According to LMBJ, HfZr3O8 (R-3m) has a hole conductivity effective mass (directional harmonic mean) of 0.769 m₀. According to DFT-r2SCAN, Pd6CuSb2 (P-62m) has a formation energy from the elements of -0.30 eV per atom. At the DFT-HSE06 level, Pb2KRbSb2 (P3m1) shows an average electron effective mass of 0.34 m₀. According to DFT-HSE06, Hg3BeS4 (I-42m) has a calculated direct band gap of 1.401 eV and a hole conductivity effective mass (directional harmonic mean) of 0.293 m₀. According to DFT-PBEsol, GaAgSe2O8 (C2/m) ([001] axis strained by +3.6%, remaining dimensions unchanged) (remark: doubtful) has a hole conductivity effective mass (directional harmonic mean) of 3.351 m₀. According to PET-OMAD-S (machine-learned potential), ZrIn2MgN4 (Pmm2) has a compression modulus of 141 GPa. At the DFT-HSE06 level, ZnPbTe2 (Amm2) (remark: doubtful) shows a mean Fermi velocity ⟨v_F⟩ of 5.984 10⁵ m/s. According to DFT-r2SCAN, NbAs (Cmcm) has a calculated band gap of 0.00 eV. As measured, NbAs (I41md) has a band gap of 0 eV (metallic, no gap). According to PET-OMat-S (machine-learned potential), Ru3Al3Ti2 (R-3m) (remark: without LO-TO splitting) has a maximum zone-center phonon frequency (no LO-TO splitting) of 370 cm⁻¹. At the PET-OMat-S (machine-learned potential) level, In4NaI5 (R-3m) ((0001)-plane biaxial strain: +1.2%) shows a strain energy of 0.482 meV per atom and a mean biaxial stress (tension positive) of 0.147 GPa. According to r2SCAN+rVV10, Pb2W2S5Se3 (P3m1) has a length of lattice vector a of 3.570 Å, a unit cell dimension c of 24.27 Å, a density ρ of 7.311 g/cm³, a ⟨d_NN⟩ of 2.588 Å, a shortest W–neighbor distance in the first coordination shell of 2.476 Å and a longest W–X distance (X = first-shell neighbor) of 2.581 Å. At the DFT-PBEsol level, SiO2 (P212121) ((010)-plane biaxial strain: +1%) shows an average electron effective mass of 0.55 m₀. In the lab, SiO2 (amorphous) shows an electron mass of 0.5 m_e (film, tunnelling effective mass, thermally grown thin oxide, Fowler-Nordheim tunnelling). According to DFT-r2SCAN, LiBa4Bi3O12 (Im-3m) has a median optical excitation energy of 7.126 eV. At the r2SCAN+SOC level, Sn4C2TeSe (P-6m2) shows a near-Fermi-level density of states (DOS, window half-width ≈ 0.2 eV) of 0.386 states/eV per atom. At the MACE-MPA-0 (machine-learned potential) level, NiSc3 (Cmcm) shows a lowest zone-center optical phonon frequency (negative if imaginary) of 33.47 cm⁻¹. According to DFT-HSE06, Pb4Ge7C5 (Pm) (at 5 gigapascals) has a calculated band gap of 0.00 eV. According to r2SCANh, AlIn5As4Sb2 (P3m1) has a calculated band gap of 0.26 eV. At the OFR2 level, AlFe3 (I4/mmm) shows a near-Fermi-level density of states (DOS, window half-width ≈ 0.2 eV) of 0.822 states/eV per atom, a degree of spin polarisation around E_F of -51.89 % and a largest local magnetic moment (spin contribution) of 2.346 Bohr magnetons. When AlFe3 (bcc, CsCl superlattice) is measured, the ordered moment is 1.46 μB (for Fe, Fe I site). According to DFT-HSE06, PdLa4O7 (C2/m) (uniaxial strain ε = -0.5% along [001]) has a length of lattice vector a of 13.35 Å, a lattice constant b of 4.051 Å, a unit cell dimension c of 9.304 Å, a density ρ of 6.986 g/cm³, a ⟨d_NN⟩ of 2.226 Å and a shortest Pd–neighbor distance in the first coordination shell of 2.018 Å. In experiments on PdLa4O7 (C2/m), a = 13.469, b = 4.026, c = 9.448 Å (diffraction, on the paper's own axes). According to evGW0@r2SCAN, C8H26Al2N4 (P-1) (at 3 gigapascals) has a calculated direct band gap of 6.554 eV. At the AM05 level, InAuAg2 (P4/mmm) (lattice parameters set to Ni2AuIn values) shows a near-Fermi-level density of states (DOS, window half-width ≈ 0.2 eV) of 0.244 states/eV per atom and a mean Fermi velocity ⟨v_F⟩ of 12.98 10⁵ m/s. At the SevenNet-0 (machine-learned potential) level, HgMn4O5 (I4/m) shows an isotropic shear modulus μ (Hill approximation) of 40.95 GPa, an E_VRH of 110.8 GPa, a C11 of 149.6 GPa, a C12 of 83.84 GPa, a C13 of 126.3 GPa and a C33 of 239.2 GPa. According to DFT-HSE06, ZnBa3S4 (R-3c) has a formation energy from the elements of -1.94 eV per atom. At the SevenNet-l3i5 (machine-learned potential) level, YSc5AlN7 (R3m) shows a lowest zone-center optical phonon frequency (negative if imaginary) of 78.60 cm⁻¹. According to WC, LuLaP2 (R-3m) has a near-Fermi-level density of states (DOS, window half-width ≈ 0.4 eV) of 0.149 states/eV per atom. At the DFT (LDA) level, Ti2ZrPb3O9 (P4/mmm) (at 1.5 gigapascals) shows a calculated band gap of 1.56 eV. At the PET-OMAD-S (machine-learned potential) level, Zn2Pt5Nb (I4/mmm) shows a formation energy from the elements of -0.60 eV per atom. At the r2SCAN+D3(BJ) level, Ga3Nb2Ti (Cmmm) shows a V/N of 15.7 Å³ per atom. At the LAK level, beta-PtTi shows a calculated band gap of 0.00 eV. At the r2SCAN+D3(BJ) level, C12H12Br4CuN2 (P-1) ((100)-plane biaxial strain: +1.6%) shows a length of lattice vector a of 6.703 Å, a lattice constant b of 7.614 Å, a unit cell dimension c of 8.558 Å, a density ρ of 2.486 g/cm³, a ⟨d_NN⟩ of 1.313 Å and a shortest Cu–neighbor distance in the first coordination shell of 2.416 Å. Measurements on C12H12Br4CuN2 (P-1) find a = 6.244, b = 7.459, c = 9.59 Å (single crystal, 120 K, single-crystal X-ray diffraction, on the paper's own axes). At the DFT-PBEsol level, AgZrGe (I4/mmm) shows a V/N of 17.9 Å³ per atom. At the DFT-PBEsol level, HgCu2GeSe2Te2 (Amm2) (uniaxial strain ε = +3.6% along [100]) shows a strain energy of 5.426 meV per atom and a uniaxial stress σ (positive in tension) of 1.967 GPa.